DFT results

- ordered In₀.₅Ga₀.₅Se [I222, orthorhombic], +1.5% biaxial strain in the (001) plane: PET-OMAD-S (machine-learned potential) energy relative to the unstrained cell 2.265 meV/atom, mean in-plane stress, positive in tension 0.968 GPa
- SnSeN2S [I-4m2], +1% uniaxial strain along [110]: PBEsol volume 15 Å³ per atom
- Mg₃PdCo₈ [P4̄m2, tetragonal]: PBEsol density 7.187 g/cm³, mean distance to the nearest neighbour 2.491 Å, lattice constant a 4.738 Å, lattice constant c 6.699 Å, mean distance from the Co site to its first shell of neighbours 2.500 Å
- ordered Sc₀.₅Ga₀.₅N [R3̄m, rhombohedral], on the lattice of ScAlN2: PBEsol lowest optical phonon at the zone centre (negative if imaginary) 157.1 cm⁻¹, mean electronic relative permittivity 8.748
- ordered Ge₀.₅Si₀.₅O₂ [C222₁, orthorhombic], +1% uniaxial strain along [001]: GLLB-SC hole mass (harmonic mean over directions) 2.479 m_e
- Ag2CuSn [Pmn21]: SevenNet-0 (machine-learned potential) lowest optical phonon at the zone centre (negative if imaginary) 55.21 cm⁻¹
- Sc3AlN4 [P-43m], -1.5% uniaxial strain along [110]: r2SCAN (remark: without LO-TO splitting) top optical phonon 647 cm⁻¹
- K₂TeI₆ [Fm3̄m, cubic]: PBEsol theoretical band gap 1.0 eV [observed: K2TeI6 (P21/c): optical gap 1.38 eV (optical)]
- Nb3SeI7 [P63mc], at 2 GPa: B3LYP theoretical band gap 1.7 eV
- WMo [Cmmm], +1% biaxial strain in the (100) plane: PBEsol lowest optical phonon at the zone centre (negative if imaginary) 140.9 cm⁻¹
- CoNiB₂ [P4/mmm, tetragonal]: MACE-MPA-0 (machine-learned potential) energy of formation -0.1 eV per atom
- NaEu2AlP3 [C2/m]: PBE+U net moment 2.0 μB per atom
- B₂TaNbO₈ [I4̄m2, tetragonal]: LDA hole mass (harmonic mean over directions) 1.803 m_e, shear modulus (Hill average) 167.6 GPa, Young's modulus (Hill average) 424.3 GPa, elastic constant C11 607.3 GPa, elastic constant C12 47.13 GPa
- Zr₆CN₃ [R3, rhombohedral], +2.25% uniaxial strain along [0001]: r2SCAN mean transverse strain -0.521 %
- KNaGeF₆ [F4̄3m, cubic]: PBE (remark: without LO-TO splitting) top optical phonon 602 cm⁻¹
- Mg₂₃Gd₆C [Fm3̄m, cubic]: PBE+U volume 24 Å³ per atom [observed: volume 24.47 Å³/atom (298 K, diffraction)]